hexagonal ZrO, +1% isotropic strain within the (0001) plane / BLYP / cell volume per atom 13.8 Å³/atom; vs experiment: unstrained ZrO (Fm-3m): volume 12.33 Å³/atom (diffraction)
ordered In0.4Al0.6As0.2P0.8 (R3m), -0.8% isotropic strain within the (0001) plane / HSE / ε⊥ (normal to the (0001) plane) 0.432 %